Calculated properties

| formula | space group | case | functional | V/N [Å3/atom] | measured |
|---|---|---|---|---|---|
| SrNb2O6 | P-31m | - | r2SCAN | 14.4 | SrNb2O6 (P21/c): volume = 13.18 Å³/atom (diffraction) |
| NbRh3 | Pm-3m | no spin | r2SCAN | 14.4 | NbRh3 (Pm-3m): volume = 14.34 Å³/atom (diffraction) |
| orthorhombic FeI₄Y₄ | No. 72 | - | r2SCAN+rVV10 | 35.0 | - |
| hexagonal Hf₂Te | No. 194 | - | r2SCAN | 23.5 | - |